DFT results

PdAuAg (C2)
functional: HSE06
computed energy band gap: 0.0 eV

6R-CaSi₂, point defect Sr_Ca, 1/8 substitution
functional: r2SCAN
density of states within about 0.4 eV of the Fermi energy: 0.146 states/eV per atom

CdHg₂ZnS₄(112̄0) (P3m1), 4.0 Å thick film
functional: r2SCAN
γ_surf: 0.2 J/m²

tetragonal H₆PNO₄, point defect Ge_P, 1/4 substitution
functional: DD-RSH-CAM
remark: doubtful: the cell's symmetry or starting geometry may have kept it from a lower structure
maximum spin magnetic moment on a single atom: 0.263 μB

L10 CoPt
functional: PBEsol+SOC
density of states within about 0.4 eV of the Fermi energy: 1.218 states/eV per atom
maximum spin magnetic moment on a single atom: 1.860 μB
maximum absolute m_orb over all atomic sites: 0.099 μB
experimental value: ordered moment 1.7 μB (for Co, on a powder)

LaAuO (R-3m), (11-20) surface, 8.1 Å film
functional: HSE06
E_vac − E_CBM: 2.6 eV

Ru4CuAl5 (P4/mmm), (101) surface, 11.8 Å film
functional: PBEsol
workfunction: 4.0 eV

RaIrPtSe₂O₄ (C2)
functional: r2SCAN
density of states within about 0.4 eV of the Fermi energy: 0.685 states/eV per atom
mixing enthalpy with respect to P312 RaIrPtO₆ and P312 RaIrPtSe₆: 127.6 meV/atom

graphite (C) (P6₃/mmc), point defect Cl_C (site 2 of 2), 2.78% Cl doping
functional: PBEsol
remark: doubtful: the moment doesn't fit the electron count, so bands are partly filled on this k-mesh
total magnetic moment per cell: 0.500 μB
maximum spin magnetic moment on a single atom: 0.046 μB

Ni₃AgSn₃(010) (Cm), 4.1 Å thick film
functional: WC
workfunction: 4.3 eV

Rb₄NiO₄ (C2/m), neutral point defect Vac_Rb (6-fold site), periodic cell with 36 atoms
functional: r2SCAN
density of states within about 0.4 eV of the Fermi energy: 0.409 states/eV per atom
spin polarisation in the vicinity of the Fermi level: -87.10 %
total magnetic moment per cell: 9.003 μB
maximum spin magnetic moment on a single atom: 1.063 μB

Rh3In (I4/mmm), (100) surface, 3.9 Å film
functional: rev-vdW-DF2
remark: doubtful: it includes the strain energy of another functional's geometry
γ_surf: 1.9 J/m²

VCl₂I (Cmcm)
functional: r2SCAN
density of states within about 0.4 eV of the Fermi energy: 0.403 states/eV per atom
spin polarisation in the vicinity of the Fermi level: 99.64 %
maximum spin magnetic moment on a single atom: 1.870 μB

Sr2Ti2As2OF2 (I4/mmm), Mn substituting for Ti, 25% Mn
functional: PBEsol
density of states within about 0.4 eV of the Fermi energy: 0.342 states/eV per atom
spin polarisation in the vicinity of the Fermi level: -5.74 %
total magnetic moment per cell: 3.028 μB
maximum spin magnetic moment on a single atom: 2.756 μB

YSc2InN4 (C2/m), Lu substituting for Sc (site 2 of 3), 1 in 12
functional: DD-RSH-CAM
computed largest gap near EF: 2.006 eV
computed E_LUMO − E_HOMO: 2.006 eV

Y6Ru5Ag, (001) film, about 7 Å thick ({110} on the underlying cubic axes), with Os for the outermost Ru
functional: LDA
density of states within about 0.2 eV of the Fermi energy: 1.253 states/eV per atom